InAuO in P4/mmm
functional: PBEsol
near-Fermi-level density of states (DOS, window half-width ≈ 0.2 eV): 0.344 states/eV per atom

Ti<sub>4</sub>PtNi<sub>3</sub>Si<sub>4</sub> in Pm
functional: vdW-DF-cx
remark: doubtful: the average over energy may be far from the value at the Fermi level itself, and can even change the other way
near-Fermi-level density of states (DOS, window half-width ≈ 0.4 eV): 0.512 states/eV per atom

ordered Ge<sub>0.3</sub>Si<sub>0.7</sub> in Imm2, (001)-plane biaxial strain: +1.6%, cell clamped out of plane
functional: GFN1-xTB (tight binding)
strain-induced change in total energy: 6.226 meV atom⁻¹
direction-averaged in-plane stress σ<sub>ip</sub> (positive for tension): 2.626 GPa

normal spinel ZFO, non-spin-polarized
functional: PBE+U
remark: doubtful
near-Fermi-level density of states (DOS, window half-width ≈ 0.4 eV): 0.941 states/eV per atom

ordered Ta<sub>0.5</sub>Nb<sub>0.5</sub>As<sub>0.5</sub>P<sub>0.5</sub> in Pmm2, +1.5% isotropic strain within the (001) plane
functional: r2SCAN
lattice parameter a: 3.435 angstrom
cell parameter along the b axis: 3.445 angstrom
c-axis lattice parameter: 11.45 angstrom
mass density: 9.307 g/cm³
average distance from each atom to its closest neighbor: 2.576 angstrom
shortest As–X distance (X in the first shell): 2.616 angstrom

Ge<sub>3</sub>N<sub>4</sub> (germanium(IV) nitride) in I-43d
functional: PBEsol
mass density: 5.692 g/cm³
average distance from each atom to its closest neighbor: 1.858 angstrom
lattice parameter a: 6.837 angstrom
shortest interatomic distance involving Ge: 1.858 angstrom
lab value: Ge3N4 (hexagonal): density 5.25 g/cm³ (powder, 298 K)

Cd<sub>4</sub>Zn<sub>2</sub>S<sub>5</sub>Te in P3m1, under 2 GPa
functional: PBE
lattice parameter a: 4.116 angstrom
c-axis lattice parameter: 20.19 angstrom
mass density: 4.867 g/cm³
average distance from each atom to its closest neighbor: 2.460 angstrom
shortest Zn–X distance (X in the first shell): 2.315 angstrom
maximum first-shell Zn–neighbour separation r<sub>max</sub>: 2.585 angstrom

ordered Mg<sub>0.5</sub>Zn<sub>0.5</sub>SiN<sub>2</sub> in P2<sub>1</sub>, uniaxial strain ∥ [001]: -3%
functional: PBE
atomic volume: 10.6 Å³ per atom

rock-salt zirconium mononitride in Fm-3m
functional: SevenNet-0 (machine-learned potential)
atomic volume: 12.3 Å³ per atom
lab value: volume 11.99 Å³/atom (diffraction)

MoSnSe4, sheet
functional: PBEsol
average distance from each atom to its closest neighbor: 2.555 angstrom
out-of-plane distance between the outermost atoms: 3.131 angstrom
lattice parameter a: 3.445 angstrom
cell parameter along the b axis: 6.828 angstrom
average Mo-site bond length (6 nearest neighbors): 2.533 angstrom

Fe2Pt2PdNi3 in Pmm2, -3% uniaxial strain along [001]
functional: vdW-DF-cx
calculated bandgap: 0.00 eV

ordered Sn<sub>0.3</sub>Si<sub>0.7</sub> in R3m, -3% isotropic strain within the (0001) plane
functional: GFN1-xTB (tight binding)
strain-induced change in total energy: 15.76 meV atom⁻¹
direction-averaged in-plane stress σ<sub>ip</sub> (positive for tension): -3.227 GPa